Calculated properties

| crystal | space group | case | functional | mean density of states in a window of roughly ±0.2 eV centred on E$_{F}$ [states/eV per atom] | spin polarization P close to the Fermi level [%] | largest local spin magnetic moment μ$_{spin}$ [Bohr magnetons] | experimental value |
|---|---|---|---|---|---|---|---|
| rhombohedral MnCo$_{3}$ | R-3m | constrained to the RuCo$_{3}$ lattice | HISS | 0.107 | 99.95 | 4.083 | unstrained Co0.75Mn0.25 (alloy, Fm-3m): ordered moment 0.6 μB (for Co, average moment) |